{"formula": "TiCrAlC", "sg": "P-6m2", "xc": "GGA-PBEsol", "electronic density of states near the Fermi level (within about 0.2 eV) [states/eV per atom]": 0.686, "shear modulus (VRH average) [GPa]": 125.1, "VRH Young's modulus [GPa]": 301.4, "c11 [GPa]": 335.1, "c12 [GPa]": 79.63, "c13 [GPa]": 97.98}
{"formula": "InSn2Te3", "sg": "P-3m1", "xc": "r²SCAN", "electronic density of states near the Fermi level (within about 0.2 eV) [states/eV per atom]": 0.357}
{"formula": "Zr3HfSb2P2(11-20) surface", "sg": "P3m1, #156", "case": "film thickness 9.5 Å", "xc": "SG4", "electronic density of states near the Fermi level (within about 0.2 eV) [states/eV per atom]": 0.452}
{"formula": "YbCr2Si2", "sg": "I4/mmm", "case": "(100) surface, 5.6 Å film", "xc": "GGA-PBEsol", "remark": "doubtful", "electronic density of states near the Fermi level (within about 0.2 eV) [states/eV per atom]": 1.262, "spin polarization near EF [%]": -10.45, "maximum spin magnetic moment on a single atom [Bohr magnetons]": 2.064}
{"formula": "ZrAuIn", "sg": "P63/mmc", "case": "(11-20) surface, 7.2 Å film", "xc": "HSE06", "electronic density of states near the Fermi level (within about 0.2 eV) [states/eV per atom]": 0.706}
{"formula": "MnSc6As2", "sg": "P-62m, #189", "xc": "GGA-PBEsol", "electronic density of states near the Fermi level (within about 0.2 eV) [states/eV per atom]": 0.743, "shear modulus (VRH average) [GPa]": 53.34, "VRH Young's modulus [GPa]": 133.4, "c11 [GPa]": 156.2, "c12 [GPa]": 65.05, "c13 [GPa]": 57.34}
{"formula": "Ti2N", "sg": "P-31m", "case": "(10-11) surface, 9.7 Å film", "xc": "vdW-DF2", "electronic density of states near the Fermi level (within about 0.2 eV) [states/eV per atom]": 0.989}
{"formula": "U2PN2", "sg": "P-3m1, #164", "xc": "optPBE-vdW", "electronic density of states near the Fermi level (within about 0.2 eV) [states/eV per atom]": 1.764, "spin polarization near EF [%]": 38.93, "maximum spin magnetic moment on a single atom [Bohr magnetons]": 0.681, "measured": "ordered moment 1.7 μB (for U, 4 K, neutron diffraction)"}
{"formula": "AlPdBaSi2(100) surface", "sg": "I-4m2, #119", "case": "film thickness 4.3 Å", "xc": "HSE06", "electronic density of states near the Fermi level (within about 0.2 eV) [states/eV per atom]": 0.192}
{"formula": "Ga2Cu3Au6(100) surface", "sg": "P-1, #2", "case": "film thickness 13.7 Å", "xc": "TM", "remark": "doubtful: the cells may differ in a second way, such as a distortion that only some of them made, so their differences needn't come from the stated change", "electronic density of states near the Fermi level (within about 0.2 eV) [states/eV per atom]": 0.351}
{"formula": "IrZrBa(100) surface", "sg": "P4/nmm, #129", "case": "film thickness 11.7 Å", "xc": "r²SCAN", "electronic density of states near the Fermi level (within about 0.2 eV) [states/eV per atom]": 1.164}
{"formula": "MnAu4Ag", "sg": "P4/mmm", "case": "(101) surface, 9.4 Å film", "xc": "HSEsol", "remark": "not the ground state; doubtful", "electronic density of states near the Fermi level (within about 0.2 eV) [states/eV per atom]": 0.285, "spin polarization near EF [%]": 7.66}
{"formula": "AgAuCaSr", "case": "(110) film, ~8 Å thick, outermost Ag replaced by Zn", "xc": "HISS", "electronic density of states near the Fermi level (within about 0.2 eV) [states/eV per atom]": 0.699}
{"formula": "Y3Sb2S", "sg": "P-3m1", "xc": "r2SCAN+D3(BJ)", "electronic density of states near the Fermi level (within about 0.2 eV) [states/eV per atom]": 0.272}
{"formula": "ordered MgZr0.5Ti0.5", "case": "(110) film, slab thickness of about 8 Å", "xc": "GGA-PBEsol", "electronic density of states near the Fermi level (within about 0.2 eV) [states/eV per atom]": 1.180}
{"formula": "ZrRh3Ge2", "sg": "P63/mmc", "case": "(10-10) surface, 7.3 Å film", "xc": "LDA", "electronic density of states near the Fermi level (within about 0.2 eV) [states/eV per atom]": 0.674}
{"formula": "Ga5Mg(110) surface", "sg": "C2/m, #12", "case": "film thickness 11.0 Å", "xc": "HSE06", "remark": "doubtful", "electronic density of states near the Fermi level (within about 0.2 eV) [states/eV per atom]": 0.307}
{"formula": "SnAgSc", "sg": "P-6m2, #187", "xc": "vdW-DF", "electronic density of states near the Fermi level (within about 0.2 eV) [states/eV per atom]": 0.579, "average Fermi velocity [10⁵ m/s]": 4.334}
{"formula": "SrAuAs", "sg": "I41md", "case": "(100) surface, 8.8 Å film", "xc": "BEEF-vdW", "electronic density of states near the Fermi level (within about 0.2 eV) [states/eV per atom]": 0.341}
{"formula": "TiNb10", "sg": "C2/m", "case": "(001) surface, 18.5 Å film", "xc": "HISS", "electronic density of states near the Fermi level (within about 0.2 eV) [states/eV per atom]": 1.071}
{"formula": "Pd2Sc3Mg", "case": "(110) film, ~12 Å thick, outermost Mg replaced by Zn", "xc": "GGA-PBEsol", "electronic density of states near the Fermi level (within about 0.2 eV) [states/eV per atom]": 0.881}
{"formula": "TaSiC2(010) surface", "sg": "Cm, #8", "case": "film thickness 6.5 Å", "xc": "GGA-PBEsol", "remark": "doubtful", "electronic density of states near the Fermi level (within about 0.2 eV) [states/eV per atom]": 0.173}
{"formula": "Sc6GeS5", "sg": "C2/m", "case": "(010) surface, 16.5 Å film", "xc": "TM", "electronic density of states near the Fermi level (within about 0.2 eV) [states/eV per atom]": 0.517}
{"formula": "MoNb7(100) surface", "sg": "I4/mmm, #139", "case": "film thickness 9.2 Å", "xc": "GGA-PBEsol", "electronic density of states near the Fermi level (within about 0.2 eV) [states/eV per atom]": 1.151}